EAM (force field) gives MoW$_5$Co$_2$ intermetallic (P-4m2, No. 115) a G$_{Hill}$ of 113.7 GPa, a VRH-averaged elastic modulus E of 299.0 GPa, a highest zone-center phonon frequency of the computed cell of 343.0 cm⁻¹, a mixing enthalpy with respect to Pm-3n Mo$_3$Co and Pm-3n W$_3$Co of -3.81 meV atom⁻¹, a ν (Hill average) of 0.315 and a longitudinal sound velocity v$_l$ (polycrystalline) of 5.284 km/s.
r²SCAN predicts that the aluminum hafnium tantalum oxide AlHfTaO$_6$ (P4$_2$nm, No. 102) (at the lattice parameters of ScHfTaO$_6$) (remark: without LO-TO splitting) has a highest-frequency Γ mode without LO–TO splitting of 762 cm⁻¹.
r²SCAN gives the potassium tantalum oxide KTaO$_3$ (Cmmm, No. 65) a theoretical minimum direct energy gap of 3.328 eV. Experimentally, KTaO3 (Pm-3m) has a smallest direct gap of 4.15 eV (295 K, spectroscopic ellipsometry).
r²SCAN gives Al$_3$BN$_2$As$_2$ (P3m1, No. 156) a density of 3.988 g/cc, a ⟨d$_{NN}$⟩ of 1.921 Å, a unit-cell edge length a of 3.372 Å, a cell length c of 11.40 Å and a mean first-shell distance ⟨R⟩ for the As site of 2.237 Å.
HSE predicts that NiCo$_2$Sn$_2$ intermetallic (P3m1, No. 156) (remark: without LO-TO splitting) has a highest-frequency Γ mode without LO–TO splitting of 315 cm⁻¹.
HSE06+D3 gives ScHBrI (P6$_3$mc, No. 186) (remark: without LO-TO splitting) a highest-frequency Γ mode without LO–TO splitting of 942 cm⁻¹.
PET-OMAD-S (machine-learned potential) gives SnGe8Si3 (P3m1) a stiffness matrix element C44 of 33.91 GPa, a ν (Hill average) of 0.251, an empirically estimated Vickers hardness of 5.985 GPa, a longitudinal sound velocity v$_l$ (polycrystalline) of 5.015 km/s, a polycrystalline transverse sound velocity of 2.892 km/s and a Debye temperature Θ$_D$ from the average sound velocity of 336.7 K.
HSE gives the barium strontium yttrium oxide BaSrY$_4$O$_8$ (F-43m, No. 216) a volume per atom of 17 Å3/atom.